Ti₄Co₇Ge₆ in Im3̄m, 4.5 GPa by r²SCAN => N(E) within ~0.4 eV of E_F 0.519 states/eV per atom
ordered In₀.₂₅Al₀.₇₅As in R3m by optB88-vdW => conduction-band effective mass 0.07 m₀
ordered AlP₀.₈As₀.₂ in I4̄ by PET-OMat-S (machine-learned potential) => E_f -0.60 eV atom⁻¹
Nb₃Al₅ in Pmmm, +1.5% isotropic strain within the (001) plane by PET-OMat-S (machine-learned potential) => V/N 16.8 Å³ per atom
HfTaNb₂N₄ in Pmm2 by PET-OMat-S (machine-learned potential) => V/N 11.0 Å³ per atom
FeCl2 in C2/m by LDA (remark: not the ground state) => maximum spin magnetic moment on a single atom 3.431 Bohr magnetons; vs experimental value: FeCl2 (hexagonal, R-3m): ordered moment 4.4 μB (for Fe, neutron diffraction)
CsCl-type LiAu in Pm3̄m by PBE => E_f -0.54 eV atom⁻¹
Ni₆GaSi in P4/mmm, ε_[110] = +1%, uniaxial by LDA => N(E) within ~0.2 eV of E_F 0.930 states/eV per atom, energy relative to the unstrained structure 0.797 meV atom⁻¹, uniaxial stress (+ tensile, − compressive) 2.533 GPa
Ga4ScAlN6 in Cm by PBE => calculated direct band gap 2.220 eV
CuInPCl in P6̄m2 by PBE => N(E) within ~0.2 eV of E_F 0.569 states/eV per atom, mean Fermi speed 4.388 10⁵ m/s
wurtzite GaN in P6₃mc by PBE => ε(0) 10.9; vs experimental value: static permittivity 8.9 (wurtzite)
ordered Ba₀.₇₅Sr₀.₂₅O in Pm3̄m, +1.5% shear, axes [110] and [001] by PBE0@PBE => calculated band-gap energy 4.40 eV
BC₂N in P222₁, ε_[001] = +2%, uniaxial by LDA => energy relative to the unstrained structure 5.713 meV atom⁻¹, uniaxial stress (+ tensile, − compressive) 17.27 GPa
ordered Sc₀.₅Al₀.₅N in P4/mmm by PET-OMat-S (machine-learned potential) => V/N 10.2 Å³ per atom
GaPO₄ in C222₁, ε_[010] = -1.6%, uniaxial by PBEsol => conduction-band effective mass 0.54 m₀
MnVO₂F₄ in P3₁ by r²SCAN => total magnetic moment per atom 0.50 Bohr magnetons per atom
VAlO₃ in R32 by revPBE => N(E) within ~0.2 eV of E_F 0.505 states/eV per atom, spin polarisation in the vicinity of the Fermi level 100 %, maximum spin magnetic moment on a single atom 1.818 Bohr magnetons
AlTaO₄ in C2/m by LDA (remark: doubtful: it includes the strain energy of another functional's geometry) => E_f -3.34 eV atom⁻¹
SnO, sheet, +0.5% uniaxial strain along a shortest lattice vector by r²SCAN => energy relative to the unstrained structure -0.028 meV atom⁻¹, uniaxial stress (tension positive) 0.014 N/m
MoReS₂Te₂ in Pm, 8 GPa by PBE+D3(BJ) => longest Re bond length in the first coordination shell 2.796 angstrom, volumetric strain -10.38 %
BaCoF₄ in Cmc2₁ by PBE+U => total magnetic moment per atom 0.00 Bohr magnetons per atom
TaVO₅ in Pmn2₁, -0.8% isotropic strain within the (010) plane by PBE => V/N 13.2 Å³ per atom; vs experimental value: unstrained TaVO5 (Pnma): volume 16.19 Å³/atom (diffraction)
PdNiAs in P-62m by PBE => unit cell dimension a 6.240 angstrom, unit cell dimension c 3.783 angstrom, D_calc 9.374 g/cc, average nearest-neighbour interatomic distance 2.447 angstrom, minimum distance from Pd to its nearest neighbors 2.550 angstrom, longest Pd bond length in the first coordination shell 3.272 angstrom; vs experimental value: PdNiAs (majakite): density 10.5 g/cm³ (calculated from cell, X-ray)
PbHgS₂ in P4̄m2 by r²SCAN (remark: doubtful: the cell is unstable against strain in DFT) => second-order elastic constant C11 58.29 GPa, second-order elastic constant C12 35.10 GPa, second-order elastic constant C13 44.24 GPa, second-order elastic constant C33 56.25 GPa, second-order elastic constant C44 -61.72 GPa